{"compound": "Mg6ZnIn2", "space_group": "P-62m", "method": "MS2", "DOS near E_F (about ±0.4 eV) [states/eV per atom]": 0.392}
{"compound": "TaAlCo3Cu", "space_group": "#160", "method": "r2SCAN meta-GGA", "total magnetic moment per atom [μB/atom]": 0.68}
{"compound": "PtNiAl2", "space_group": "Fm-3m", "method": "DFT (PBEsol)", "theoretical band gap E_g [eV]": 0.00}
{"compound": "CdZnSSe(0 1 0) surface", "space_group": "#6", "system": "14.1 Å film", "lab value": "Cd0.5Zn0.5S0.5Se0.5 (wurtzite, P63mc): band gap = 2.45 eV (film, 300 K, optical transmission)", "method": "HSE06 hybrid DFT", "theoretical band gap E_g [eV]": 2.57}
{"compound": "MgCdS2", "space_group": "Pna21", "method": "DFT (PBEsol)", "formation energy per atom [eV/atom]": -1.04}
{"compound": "InGa4P2Sb3", "space_group": "#8", "method": "r2SCAN+SOC", "DOS near E_F (about ±0.4 eV) [states/eV per atom]": 0.027}
{"compound": "Ga3Al2N2As3(11-20) surface", "space_group": "#160", "system": "5.5 Å film", "method": "HSE03", "theoretical band gap E_g [eV]": 1.04}
{"compound": "BaSi2", "space_group": "C2/m", "method": "DFT (PBEsol)", "shortest interatomic distance [Å]": 2.414}